DFT results

Compound, Symmetry, Functional, Shear modulus [GPa], Young's modulus [GPa], lab value
Ta3SnC2, P63/mmc, r2SCAN, 101, 264, -
Cd2Hg2Te3Se, Pmm2, r²SCAN+rVV10, 13, 36, -
Sc2AuAgO4, P2/m, r²SCAN+rVV10, 43, 117, -
Co4Cu3CsGe2O12, C2/m, r²SCAN+U, 41, 108, -
AlCsO2, Fd-3m, r2SCAN, 53, 135, -
Zr2Hf2CsN5, P63/mmc, r²SCAN+rVV10, 99, 247, -
Hf2NbC2, C2/c, r2SCAN, 132, 323, -
RuBiSr2O6, C2/m, r2SCAN, 39, 106, -
Al2MgLiSbTe3, Cm, r²SCAN+rVV10, 17, 45, -
ZnSnB2O6, R-3, r²SCAN+rVV10, 80, 209, -
MoTe2O7, P-1, r²SCAN+rVV10, 31, 75, -
Co5Mg2SiB2, P4/mbm, r2SCAN, 133, 329, -
Sc5Se6S2, P21, r2SCAN, 25, 64, -
CeSi2, I41/amd, r2SCAN, 38, 98, -
Zr4Fe7Si, Pnnm, r2SCAN, 90, 223, -
Ru3Nb5, Im-3m, r2SCAN, 81, 217, -
In3Pt2, P-3m1, r2SCAN, 35, 96, -
Pt26Nd9B10, I4/mmm, r2SCAN, 62, 166, -
Ca2SrGeS4, P21/c, r2SCAN, 18, 47, -
Sn3Pd5RuLa3Ca3, Amm2, r2SCAN, 26, 69, -
Ni6IrCu, P-6m2, r2SCAN, 86, 229, -
RuB2, P63/mmc, r2SCAN, 189, 471, "RuB2 (Pmmn): Young's modulus 366 GPa (polycrystal, nanoindentation)"
rock-salt HfN, -, r2SCAN, 166, 416, "shear modulus 202 GPa (cubic), Young's modulus 498 GPa (rock salt, orientation average from single-crystal elastic constants)"
Re2Hf3N, P4132, r2SCAN, 86, 230, -
Ga3Ca3Ge3O14, P321, r2SCAN, 37, 101, -
Sn2Pd3Rh5, R-3m, r2SCAN, 74, 198, -
α-Cu3V2O8, P-1, r²SCAN+U, 34, 90, -
VLiSi2N4, P63/mmc, r²SCAN+rVV10, 122, 300, -
KCa2La2BiFe2TiO12, P-1, r2SCAN, 53, 133, -
ZrSc2Te4, P21/m, r²SCAN+rVV10, 33, 81, -
ThTl2Te3, P21/m, r²SCAN+rVV10, 15, 37, -
Cr2Ti3Si3, P63/mcm, r2SCAN, 101, 247, -